DFT results

According to PBE+D3(BJ), ilmenite-type magnesium metagermanate (space group R$\bar{3}$) has a bulk modulus of 163 GPa. Experiment gives it a bulk modulus of 195 GPa (ilmenite, powder, isothermal, diamond anvil cell XRD).
According to PBE+D3(BJ), ReNbS$_3$Se (space group P3m1) has a density of 6.811 g/cm³, a mean distance to the nearest neighbour of 2.444 Å, a lattice constant a of 3.292 Å, a lattice constant c of 11.80 Å and a mean distance from the Nb site to its 6 nearest neighbours of 2.513 Å.
According to SCAN, YFeAsS (space group P4/nmm) (FM spin arrangement) (remark: doubtful: it includes the strain energy of another functional's geometry) has a formation energy of -1.06 eV per atom.
At the r2SCAN+rVV10 level, rhombohedral graphite (carbon) ((0001) in-plane biaxial strain of +2%) shows a volume of 9.1 Å³ per atom. In experiments on unstrained C (R-3m), the volume is 8.74 Å³/atom (diffraction).
According to DFT-PBEsol, rutile (titanium dioxide) has a computed smallest direct gap of 1.809 eV. Measurements on it find a smallest direct gap of 3.2 eV (rutile).
At the MACE-MPA-0 (machine-learned potential) level, monoclinic NiPdIr2Si4 (space group Pm, no. 6) shows a volume of 14.0 Å³ per atom.
At the DFT-PBE level, W$_3$Nb$_2$C$_2$N$_3$ (space group P$\bar{6}$m2) ((0001) in-plane biaxial strain of +1%) shows a volume of 10.9 Å³ per atom.
At the DFT (LDA) level, marcasite-type ruthenium diphosphide (+1% uniaxial strain parallel to [100]) (remark: without LO-TO splitting) shows a highest zone-center phonon of 511 cm⁻¹.
At the DFT-PBEsol level, kesterite-type CZTS (-2% uniaxial strain parallel to [001]) shows an energy relative to the unstrained cell of 1.286 meV/atom and a uniaxial stress, positive in tension of -1.003 GPa.
At the MACE-MPA-0+D3(BJ) (machine-learned potential) level, HfSiC2 (space group P3m1) shows a volume of 13.0 Å³ per atom.
At the MACE-MPA-0 (machine-learned potential) level, ZnHgSSe (space group Pmm2) shows a bulk modulus of 52 GPa.
At the DFT-PBE level, tetragonal diplatinum silicide (pressure: 2.5 GPa) shows a change in volume of -1.166 %.
According to DFT-PBEsol, ZnPbO$_2$ (space group P4/nmm) ((001) in-plane biaxial strain of +1%) has a lattice constant a of 4.020 Å, a lattice constant c of 8.828 Å, a density of 7.090 g/cm³, a mean distance to the nearest neighbour of 2.176 Å, a shortest distance from Pb to its first shell of neighbours of 2.327 Å and a longest distance from Pb to its first shell of neighbours of 2.327 Å.
According to WC, Zr$_2$CaSrO$_6$ (space group P4/mmm) (remark: doubtful: it includes the strain energy of another functional's geometry) has a formation energy of -3.40 eV per atom.
According to revPBE, Ti$_2$ZrHfN$_4$ (space group Cmmm) ((001) in-plane biaxial strain of +4.5%) has a computed band gap of 0.00 eV.
At the DFT-PBE level, NbWNiSi6 (space group I4mm) (on the lattice of NbWMoSi6) shows a computed band gap of 0.00 eV.